Simulation summary

1. TaLuO$_4$ [P$\bar{4}$m2], at 6 GPa: PBE0@PBE calculated minimum direct band gap 5.911 eV
2. ordered In$_{0.5}$Ga$_{0.5}$N [Pmn2$_1$]: HSE06@PBE calculated minimum direct band gap 1.636 eV; vs lab value: In0.5Ga0.5N (alloy, wurtzite, P63mc): band gap = 1.75 eV (film, 295 K, optical absorption)
3. ordered Ge$_{2.5}$Si$_{0.5}$N$_4$ [I$\bar{4}$]: HSE06@PBE calculated minimum direct band gap 3.493 eV
4. Cd2ZnS3 [P3m1], on the lattice of Cd2ZnSe3: HSE06@PBE calculated minimum direct band gap 1.688 eV
5. cubic Rb2SiF6 [Fm-3m], +0.5% uniaxial strain along [001]: r2SCAN calculated minimum direct band gap 8.266 eV
6. Sc$_2$YLaO$_6$ [R32]: AM05 calculated minimum direct band gap 3.939 eV
7. PtZrGe [F$\bar{4}$3m]: GW (G₀W₀@PBE) calculated minimum direct band gap 2.434 eV
8. BeSnS$_2$ [P$\bar{6}$m2]: HSEsol calculated minimum direct band gap 1.927 eV
9. Ti$_2$LaKO$_6$ [P4/mmm]: revPBE calculated minimum direct band gap 2.031 eV
10. GaB$_2$As$_3$ [Imm2], +1% (001) biaxial strain: GW (G₀W₀@PBEsol) calculated minimum direct band gap 1.387 eV
11. orthorhombic TiLa$_2$O$_5$, +2.4% [100] uniaxial strain, lateral dimensions fixed: r2SCANh calculated minimum direct band gap 4.850 eV
12. MoW$_2$O$_9$ [Cmmm], uniaxial strain ∥ [010]: -2%: HSE06@PBE calculated minimum direct band gap 2.612 eV
13. InGa$_2$BAs$_4$ [Pm]: HSE06 calculated minimum direct band gap 0.442 eV
14. PbBrI [P3m1], +1.6% biaxial strain in the (0001) plane: GW (G₀W₀@PBE) calculated minimum direct band gap 3.378 eV
15. AlAs, -1.5% (110) biaxial strain: HSE06@PBE calculated minimum direct band gap 2.829 eV; vs lab value: unstrained AlAs (F-43m): smallest direct gap = 3.02 eV (298 K, at zone centre)
16. CdFeOS [R3m], on the lattice of MnFeOS: LDA (remark: doubtful: the gap is so narrow that the bands may be crossed or inverted) calculated minimum direct band gap 0.198 eV
17. AgCdPO$_4$ [Cmcm], -1.5% (001) biaxial strain: PBE calculated minimum direct band gap 1.699 eV
18. La3NbO7 [Cmcm], +2.4% uniaxial strain along [100]: HSE06@PBE calculated minimum direct band gap 4.861 eV
19. Mg$_2$SiSe$_6$S, atomically thin sheet, under an in-plane biaxial strain of +1.5%: PBE (remark: doubtful: the cells may differ in a second way, such as a distortion that only some of them made, so their differences needn't come from the stated change) calculated minimum direct band gap 1.036 eV
20. In$_2$SrBaO$_5$ [Cc], uniaxial strain ∥ [100]: +0.5%: HSE06@PBE calculated minimum direct band gap 2.203 eV
21. ordered W$_{0.75}$Mo$_{0.25}$O$_3$ [P4], +1.5% (001) biaxial strain: HSE06@PBE calculated minimum direct band gap 1.772 eV
22. MoSeTe [P$\bar{6}$m2], biaxially strained by +2% in the (0001) plane, cell otherwise fixed: PBE0@PBE calculated minimum direct band gap 1.676 eV
23. TiHf$_2$S$_6$ [P$\bar{3}$m1], lattice fixed to that of Hf$_2$TiSe$_6$: vdW-DF-cx calculated minimum direct band gap 0.580 eV
24. GeSe$_2$ [Ibam]: r2SCAN+rVV10 calculated minimum direct band gap 1.263 eV; vs lab value: GeSe2 (P21/c): band gap = 2.74 eV (at an unstated temperature)
25. CdZnSSe [P3m1], +2% biaxial strain in the (0001) plane: LDA+U calculated minimum direct band gap 0.518 eV; vs lab value: Cd0.5Zn0.5S0.5Se0.5 (wurtzite, P63mc): band gap = 2.45 eV (film, 300 K, optical transmission)
26. GeBi$_2$Sb$_2$S$_7$ [P$\bar{3}$m1]: LDA calculated minimum direct band gap 0.335 eV
27. ordered ZrSi$_{1.5}$Ge$_{2.5}$ [R3m]: r2SCAN+rVV10 calculated minimum direct band gap 0.447 eV
28. ordered SnS$_{1.5}$Se$_{0.5}$ [Cm]: HSE06@PBE calculated minimum direct band gap 1.583 eV
29. Al$_3$As$_2$Sb [I$\bar{4}$m2]: r2SCAN calculated minimum direct band gap 1.621 eV
30. CrMoO$_6$ [Amm2], -1.5% (001) biaxial strain: HSE06 calculated minimum direct band gap 3.412 eV
31. SnZrS$_2$Se$_2$ [P3m1], lattice fixed to that of TiSnS$_2$Se$_2$: B3LYP calculated minimum direct band gap 2.167 eV
32. BiRbF$_4$ [R$\bar{3}$m]: HSE06@PBE calculated minimum direct band gap 6.137 eV